{"compound": "SrCaMgP2", "space_group": "Cmc2_1", "method": "r²SCAN", "volume per atom [Å^3/atom]": 24.9}
{"compound": "Mg2Si2As3P", "space_group": "C2", "method": "r2SCAN+rVV10", "volume per atom [Å^3/atom]": 22.5}
{"compound": "YIrO4", "space_group": "P2_1/c", "method": "r²SCAN", "volume per atom [Å^3/atom]": 11.5}
{"compound": "NiSb3", "space_group": "Im-3", "method": "r²SCAN", "volume per atom [Å^3/atom]": 24.2}
{"compound": "MnPd2", "space_group": "Cmmm", "method": "r²SCAN", "volume per atom [Å^3/atom]": 14.8}
{"compound": "SmGeO", "space_group": "R-3m", "method": "vdW-DF3-opt2", "volume per atom [Å^3/atom]": 18.5}
{"compound": "Ta3Ru4Cu", "space_group": "Im-3m", "method": "r²SCAN", "volume per atom [Å^3/atom]": 14.9}
{"compound": "Hf4ON", "space_group": "P2_1/c", "method": "r²SCAN", "volume per atom [Å^3/atom]": 15.3}
{"compound": "manganese hexafluorosilicate", "space_group": "R-3", "method": "r²SCAN", "volume per atom [Å^3/atom]": 11.9}
{"compound": "CsSmCdTe3", "space_group": "Cmcm", "method": "r2SCAN+rVV10", "volume per atom [Å^3/atom]": 37.7, "experiment": "volume = 37.87 Å³/atom (293 K, diffraction)"}
{"compound": "K4(CO3)2·3H2O", "space_group": "C2/c", "method": "r2SCANh", "volume per atom [Å^3/atom]": 11.7}
{"compound": "UFe2Si2", "space_group": "I4/mmm", "method": "r²SCAN", "volume per atom [Å^3/atom]": 15.6}
{"compound": "Tb4CuS3", "space_group": "R-3m", "method": "r²SCAN", "volume per atom [Å^3/atom]": 21.8}
{"compound": "K4CdO3", "space_group": "Cc", "method": "r2SCAN+rVV10", "volume per atom [Å^3/atom]": 21.3}
{"compound": "gallium(II) selenide", "space_group": "I4/mcm", "method": "r2SCAN+rVV10", "volume per atom [Å^3/atom]": 23.2, "experiment": "GaSe (P63/mmc): volume = 24.13 Å³/atom (diffraction)"}
{"compound": "ScPtIn", "space_group": "P-62m", "method": "r²SCAN", "volume per atom [Å^3/atom]": 19.4}
{"compound": "Y4Rh9Si5", "space_group": "R-3m", "method": "r²SCAN", "volume per atom [Å^3/atom]": 16.3}
{"compound": "Zr6Ga2C", "space_group": "P2_1/c", "method": "PBEsol", "volume per atom [Å^3/atom]": 19.1}
{"compound": "elemental mercury", "space_group": "P6/mmm", "method": "r²SCAN", "volume per atom [Å^3/atom]": 27.1, "experiment": "Hg (P21/c): volume = 45.13 Å³/atom (diffraction)"}
{"compound": "CaRh6Si4", "space_group": "P-6m2", "method": "r²SCAN", "volume per atom [Å^3/atom]": 14.4}
{"compound": "HfFeAl5", "space_group": "P4/mmm", "method": "r²SCAN", "volume per atom [Å^3/atom]": 16.0}
{"compound": "BaTb2PdO5", "space_group": "P4/mbm", "method": "r²SCAN", "volume per atom [Å^3/atom]": 14.0, "experiment": "volume = 14.06 Å³/atom (diffraction)"}
{"compound": "orthorhombic CaZrO3", "space_group": "Pnma", "method": "r2SCAN+rVV10", "volume per atom [Å^3/atom]": 12.8, "experiment": "volume = 12.87 Å³/atom (diffraction)"}
{"compound": "InGa11Si36C36N12", "space_group": "Cm", "method": "r²SCAN", "volume per atom [Å^3/atom]": 10.6}